DFT-PBEsol gives Hg₄Mg₂S₃Se₃ (P2/m, #10) a density of states within about 0.4 eV of the Fermi level of 0.257 states/eV per atom. vdW-DF2 predicts that strontium digermanide (I4₁/amd, #141) has a lowest optical phonon at the zone centre (negative if imaginary) of -39.49 cm⁻¹. AM05 predicts that Cs2NaCdF6 (Fm-3m) has a density of states within about 0.2 eV of the Fermi level of 0.894 states/eV per atom. DFT (LDA) gives K₃Rb₃Te₂F₂ (Fmmm, #69) a hole mass (harmonic mean over directions) of 0.576 m_e and an energy of mixing from Rb3TeF and K3TeF in the Pm-3m structure of 10.13 meV/atom. DFT-HSE06 predicts that Pb₂SrTe₃ (P3̄m1, #164) (remark: without LO-TO splitting) has a top optical phonon of 137 cm-1. r2SCAN+D4 predicts that Zn₄Se₃Te (I4̄2m, #121) has a hole mass (harmonic mean over directions) of 0.267 m_e. DFT-r2SCAN gives Pd₅Pt₃ (R3̄m, #166) (with the lattice vectors of Pt₃Ag₅) (remark: doubtful) a density of states within about 0.2 eV of the Fermi level of 2.091 states/eV per atom. In experiments on TiO2 (phase not stated), the Young's modulus is 282 GPa (bulk) and the longitudinal speed of sound is 9.26 km/s (298 K). In experiments on TiO2 (rutile, P42/mnm), the shear modulus is 109.48 GPa (single crystal, 298 K, Hill average from single-crystal constants, Brillouin scattering) and the Poisson's ratio is 0.28. DFT-r2SCAN predicts that TiO2(B) (C2/m) has a shear modulus (Hill average) of 67.99 GPa, a Young's modulus (Hill average) of 183.2 GPa, an energy relative to the anatase structure of 4.46 meV/atom, a Poisson's ratio (Hill average) of 0.347 and a longitudinal speed of sound in a polycrystal of 8.857 km/s. r2SCAN+SOC predicts that AgHf (P2₁/m, #11) (remark: doubtful: it includes the strain energy of another functional's geometry) has an energy of formation of 0.10 eV/atom. DFT-PBEsol gives In₃WTi₄ (P4/mmm, #123) a computed band gap of 0.00 eV. SG4 predicts that PtTa (Pmma, #51) has a volume of 15.9 Å³/atom. DFT (LDA) gives Zr₄P₂SeS₃ (Pm, #6) (remark: doubtful: it includes the strain energy of another functional's geometry) an energy of formation of -1.54 eV/atom. HSEsol gives AlGa₂InAs₄ (P3m1, #156) a computed smallest direct gap of 0.985 eV. MS-PBEl gives manganese disilicide (P6₄22, #181) a net moment of 0.33 μB/atom. WC predicts that Mo₃Nb₂Hf (Cmmm, #65) (with the lattice vectors of TaNb₂Mo₃) has a density of states within about 0.2 eV of the Fermi level of 0.887 states/eV per atom. DFT-PBEsol gives ZnAl₂Fe₉ (P3̄m1, #164) an energy of mixing from Fe3Zn and Fe3Al in the Pm-3m structure of -1.161 meV/atom, a Poisson's ratio (Hill average) of 0.355, a longitudinal speed of sound in a polycrystal of 5.721 km/s, a transverse speed of sound in a polycrystal of 2.709 km/s and an elastic Debye temperature of 401.1 K. Experiment gives AlSb (F-43m) a formation enthalpy of -50.4 kJ/mol (298 K). DFT-r2SCAN predicts that zinc-blende aluminum antimonide has an energy of formation of -0.27 eV/atom. mBJ predicts that AlBP₂ (Pmn2₁, #31) (+2.4% uniaxial deformation along [001], cell otherwise fixed) has a computed smallest direct gap of 1.440 eV. DFT-PBEsol predicts that ZrTlLiF₆ (P312, #149) has an energy of formation of -3.14 eV/atom. Experimentally, unstrained WSe2 (P63/mmc) has a highest zone-centre phonon of 310 cm⁻¹ (resonant Raman scattering). PET-OMat-S+D3(BJ) (machine-learned potential) gives 2H-WSe2 (P63/mmc) (+0.75% biaxial strain in the (0001) plane) (remark: without LO-TO splitting) a top optical phonon of 304 cm-1. DFT-HSE06 predicts that Cd₂K₂OSe₂ (C2/m, #12) ((010) in-plane biaxial strain of +1.5%) has a computed smallest direct gap of 2.187 eV, an energy relative to the unstrained cell of 1.947 meV/atom and a mean in-plane stress, positive in tension of 0.789 GPa. DFT-r2SCAN gives primitive-mixed CuAu copper zinc tin sulfide ((001) biaxial strain, ε∥ = -3.6%, ε⊥ = 0) a lowest optical phonon at the zone centre (negative if imaginary) of 60.39 cm⁻¹. r2SCAN+D3(BJ) gives CuC₄N₂H₄Cl₂ (C2/m, #12) a net moment of 0.08 μB/atom. DFT-HSE06 gives WV (Pm-3m) a volume of 14.3 Å³/atom.